According to HSE, cubic Cr2Ta [Fd-3m] ((111)-plane biaxial strain: +2.25%, cell clamped out of plane) has a density of states N(E) averaged over approximately EF ± 0.2 eV of 0.540 states/eV per atom, an E_strained − E_unstrained of 24.84 meV per atom and an average in-plane stress (tensile positive) of 12.51 GPa.
At the r²SCAN level, KAuS [Pnma] (remark: without LO-TO splitting) shows a highest phonon wavenumber at q = 0 (without LO–TO splitting) of 334 1/cm.
At the SevenNet-0 (machine-learned potential) level, Ba2ZnF6 [P-3m1] (+0.75% uniaxial strain along [0001]) shows a mean atomic volume of 15.4 A^3/atom.
According to r²SCAN+D3(BJ)-ATM, orthorhombic AlV2 [Cmcm] (+3% biaxial strain parallel to (010)) has a mean atomic volume of 14.0 A^3/atom.
At the SevenNet-0 (machine-learned potential) level, orthorhombic AgKCsAs [Ama2] shows an isotropic shear modulus μ (Hill approximation) of 6.95 GPa, a Hill-averaged Young's modulus of 17.93 GPa, a max. Γ phonon freq. (computed cell) of 208.7 1/cm, a ΔE_mix vs. Cmcm Cs2AgAs and Cmcm K2AgAs of 15.86 meV per atom, a Poisson's ratio (Hill) of 0.290 and an aggregate compressional wave velocity VP of 2.377 km/s.
According to GGA-PBEsol, WCu5Al4 [P4/mmm] has a bulk modulus of 155 GPa.
According to r²SCAN, rhombohedral CdRuSrH6 [R3m] has a lowest zone-centre optic mode frequency (negative when imaginary) of 95.61 1/cm.
At the r²SCAN level, W4PdSi5 [P4/mmm] shows a mean atomic volume of 14.0 A^3/atom.
According to TPSS, rhombohedral ZnNi2Y [R-3m] has a mean atomic volume of 16.1 A^3/atom.
At the r²SCAN level, tetragonal InScY2N4 [P4/mmm] (remark: doubtful) shows a lowest zone-centre optic mode frequency (negative when imaginary) of -154.0 1/cm.
According to HSE, tetragonal TiW2Ta2 [I4mm] has a computed Eg of 0.00 eV.
At the r²SCAN level, TiWS2Te2 [P-6m2] (remark: doubtful: the cells may be in different spin or electronic states, so their differences needn't come from the stated change) shows a magnetization M of 0.02 μ_B/atom.
According to WC, ScTiMn4 [F-43m] (-3% biaxial strain in the (111) plane) has a magnetization M of 0.24 μ_B/atom.
According to r²SCAN, tetragonal lithium oxide (Li2O) [P4_2/mnm] has a cell parameter a of 4.278 Å, a lattice parameter c of 3.060 Å, a density ρ of 1.772 g cm⁻³, an average nearest-neighbour interatomic distance of 1.888 Å and an avg. distance from Li to its 3 NNs of 1.900 Å. In experiments on Li2O (CaF2 type, Fm-3m), the density is 2.013 g/cm³.
At the AM05 level, In4Al2AsPSb4 [C2] (remark: doubtful: it includes the strain energy of another functional's geometry) shows a formation enthalpy of -0.12 eV per atom.
At the HSE level, CaLa2YRu [P4/mmm] (on the lattice of SrLa2YRu) shows a computed Eg of 0.00 eV.
According to GAM, trigonal K3HCl2 [P-3m1] has an orientationally averaged effective hole mass (harmonic average) of 4.939 m_0, an isotropic shear modulus μ (Hill approximation) of 9.09 GPa, a Hill-averaged Young's modulus of 22.97 GPa, a stiffness matrix element C11 of 26.65 GPa and a stiffness matrix element C12 of 10.72 GPa.
At the GGA-PBEsol level, α-boron (-1.5% [11-20] uniaxial strain) shows a mean atomic volume of 7.1 A^3/atom. Experimentally, unstrained B (R-3m) has a volume of 7.32 Å³/atom (diffraction).
According to GGA-PBEsol, In3Al5P6Sb2 [R3m] has a bulk modulus of 67 GPa.
At the r²SCAN+D3(BJ)-ATM level, rhombohedral Cu4KP3 [R-3m] shows a mean atomic volume of 17.0 A^3/atom.
At the r²SCAN+rVV10 level, trigonal TeAsI [P3m1] shows a formation enthalpy of -0.25 eV per atom.
According to GGA-PBEsol, trigonal GaRbAsH [P3m1] (remark: doubtful) has a static relative permittivity of 12.0.
According to r²SCAN, RbYS2 [R-3m] (on the lattice of CsYS2) has a static relative permittivity of 12.5.
At the DD-RSH-CAM level, Ruddlesden-Popper barium orthostannate [I4/mmm] (-1% [001] uniaxial strain) shows a computed Eg of 5.64 eV.